Simulation summary

compound	space group	case	measured	theory	remark	result
LaAu₂ZnGa	I4̄m2	Ni atom occupying an Au lattice site, 1/10 substitution	-	DFT-PBEsol	-	density of states within about 0.4 eV of the Fermi level 0.612 states/eV per atom
GeSb₂Te₄	R3̄m	(101̄1) surface, t_film = 3.7 Å	-	DFT (LDA)	-	density of states within about 0.2 eV of the Fermi level 0.573 states/eV per atom
ZrS₃	P2₁/m	Y atom occupying a Zr lattice site, 1/8 substitution	-	vdW-DF2	doubtful: the moment doesn't fit the electron count, so bands are partly filled on this k-mesh	net spin moment of the cell 0.868 μB; largest spin moment on one atom 0.102 μB
FePTe	P21/c	(001) surface, 11.0 Å film	-	HISS	-	work function 4.83 eV
V₄W₃Mn	P4/mmm	(1 1 0) surface, t_film = 4.2 Å	-	r²SCAN+rVV10	-	work function 4.80 eV
WTi2IrO8	Cmm2	-	-	TPSS	-	density of states within about 0.4 eV of the Fermi level 0.226 states/eV per atom
Mg₃Au₂Ag₂	R3̄m	(0001) surface, t_film = 6.7 Å	-	HISS	-	density of states within about 0.2 eV of the Fermi level 0.291 states/eV per atom
Au	Fm-3m	-	longitudinal speed of sound = 3.24 km/s (polycrystal, 295 K), transverse speed of sound = 1.2 km/s (approximate), Debye temperature = 165 K (compiled low-temperature limit)	MACE-MPA-0 (machine-learned potential)	-	longitudinal speed of sound in a polycrystal 2.985 km/s; transverse speed of sound in a polycrystal 1.038 km/s; elastic Debye temperature 133.8 K